formula  symmetry  system  experiment  theory  remark  result
HfO4Si  Cmmm  under +3% shear between [010] and [100]  -  GW (G₀W₀@PBE)  -  calculated Eg^dir 3.862 eV
Ba2Se6SnTi  P4/mmm  -  -  RPBE  doubtful  DOS near EF (about ±0.2 eV) 0.406 states/eV per atom
Be4HgTe5  I-4  -  -  r²SCAN  -  calculated Eg^dir 2.534 eV
In5Sn  R32  -2% isotropic strain within the (0001) plane  -  SevenNet-l3i5 (machine-learned potential)  doubtful: it relaxed to a cell whose proportions differ from the given one's by over 8%  energy relative to the unstrained structure 3.357 meV per atom; average in-plane normal stress (+ tensile, − compressive) -1.127 GPa
ordered InGa0.5Al0.5O3  R3  [11-20] axis strained uniaxially by +1.5%  -  PBEsol  -  mean atomic volume 10.7 Å3/atom
MgO6Sn5  Cm  [010] axis strained uniaxially by +2.4%  -  PBE  -  mean atomic volume 19.1 Å3/atom
HfS2Se2Sn  P2/m  +1% isotropic strain within the (100) plane  -  PBE+D3(BJ)  -  mean atomic volume 24.2 Å3/atom
K2NiF4-type Ca2GeO4  I4/mmm  -  -  LAK  doubtful: it includes the strain energy of another functional's geometry  structural energy difference relative to the P21/c form 74.00 meV per atom
O6PdSr2W  Fm-3m  constrained to the Sr2NiWO6 lattice  -  r²SCAN  -  mean nearest-neighbour distance 2.085 angstrom; average of the 6 shortest interatomic distances from the Pd site 2.061 angstrom
Ba2HfO9SrTi2  Cmmm  -  -  PBE  -  calculated energy gap 2.11 eV
BrCo2P  P3m1  -  -  LDA  -  Fermi-surface average of vF 2.313 10⁵ m/s; largest local spin magnetic moment μ_spin 1.396 μB
La3O6Y  P3m1  -  -  PBE0  -  calculated Eg^dir 6.233 eV
CuLiO  C2/c  external pressure of 2.5 GPa  CuLiO (I4/mmm) at ambient pressure: volume 11.50 Å³/atom (diffraction)  PBEsol  -  mean atomic volume 10.8 Å3/atom
Sn2PbSi  R3m  +1% uniaxial strain along [0001]  -  PBEsol  -  DOS near EF (about ±0.2 eV) 0.129 states/eV per atom; energy relative to the unstrained structure 0.702 meV per atom; stress along the uniaxial loading direction (positive for tension) 0.717 GPa
NiAs-type CuSn  -  [0001] axis strained uniaxially by -0.5%  -  PET-MAD-S 1.6 (machine-learned potential)  -  lowest zone-center optical phonon frequency (negative if imaginary) 102.0 cm^-1
O6Pb2SnTi  Pmm2  -2.4% isotropic strain within the (001) plane  -  SevenNet-0 (machine-learned potential)  doubtful: it relaxed to a cell whose proportions differ from the given one's by over 8%  energy relative to the unstrained structure -5.258 meV per atom; average in-plane normal stress (+ tensile, − compressive) 2.066 GPa
CaI2O2Zr  P4mm  -  -  PBE+D3(BJ)  -  enthalpy of formation -2.59 eV atom⁻¹
AsNbO4  Pnna  -  -  r²SCAN  -  calculated Eg^dir 3.200 eV
AgF2H  R-3m  constrained to the NaHF2 lattice  -  PBEsol  doubtful  static relative permittivity 5.2
TlI  Fm-3m  -  -  PBE  doubtful  isotropic shear modulus μ (Hill approximation) 6.06 GPa; E_Hill 15.92 GPa; second-order elastic constant C11 33.52 GPa; second-order elastic constant C12 4.67 GPa; second-order elastic constant C44 3.08 GPa; polycrystalline Poisson's ratio ν (Hill average) 0.314
HfTaSiGe  Pmmm  -  -  PBE  -  theoretical density 11.03 g/cm^3; mean nearest-neighbour distance 2.666 angstrom; cell length a 3.755 angstrom; b lattice parameter 4.845 angstrom; c-axis lattice parameter 7.618 angstrom; average of the 4 shortest interatomic distances from the Hf site 2.691 angstrom
CoCu  P6_3/mmc  -  -  PET-OMat-S (machine-learned potential)  -  bulk modulus K 170 GPa
N3NbTaV  P3m1  [0001] axis strained uniaxially by +1.5%  -  r²SCAN  doubtful  DOS near EF (about ±0.2 eV) 0.072 states/eV per atom
NbSi4Ti  Amm2  -  -  SevenNet-0 (machine-learned potential)  -  mean atomic volume 14.8 Å3/atom
BeO2Zn  Pmn2_1  -1% isotropic strain within the (001) plane  -  optB88-vdW  -  mean atomic volume 9.3 Å3/atom
AgIn2Sn2  I4mm  -1.5% isotropic strain within the (001) plane  -  SevenNet-0 (machine-learned potential)  -  energy relative to the unstrained structure 0.655 meV per atom; average in-plane normal stress (+ tensile, − compressive) -0.289 GPa
CdO3Sn  C2/m  constrained to the ZnSnO3 lattice  -  PBEsol  -  electron effective mass 0.28 m_e
ordered CdS0.5Te0.5  P3m1  +3% isotropic strain within the (0001) plane  -  PBEsol  -  lowest zone-center optical phonon frequency (negative if imaginary) 31.91 cm^-1
Cs2PtBr6  Fm-3m  on the lattice of Cs2PtI6  -  HSE06@PBE  -  calculated energy gap 2.72 eV
CdSn3O4  Pm-3m  on the lattice of CdNi3O4  -  revPBE  -  DOS near EF (about ±0.2 eV) 0.155 states/eV per atom
CdO6Sn5  -  two-dimensional structure  -  PBEsol  doubtful  electron affinity χ 3.28 eV
CdPbTe2  R3m  -  -  r²SCAN  -  calculated energy gap 1.08 eV